DFT results

crystal, space group, system, expt., theory, volume [Å³ per atom]
Ni2PtIrSi4, Pm, +0.5% [001] uniaxial strain, -, GGA-PBEsol, 13.3
NiPtCoFe, Pmmm, (001)-plane biaxial strain: -0.75%, -, EAM (force field), 11.7
In2EuAs2, P63/mmc, -, "volume = 27.42 Å³/atom (90 K, diffraction)", MACE-MPA-0 (machine-learned potential), 28.6
Al3NiRu2, Cmmm, -, -, GGA-PBEsol, 12.7
CuInCl4, C2/m, -, -, PBE+D3(BJ), 23.0
Sn4Ge3Si5, Cm, +2% biaxial strain in the (010) plane, -, PET-OMAD-S (machine-learned potential), 28.1
Ge2SiC, R3m, pressure: 9 GPa, -, CHGNet 0.3.0 (machine-learned potential), 14.3
Sn3PtSe8, P-3m1, -, -, rev-vdW-DF2, 24.7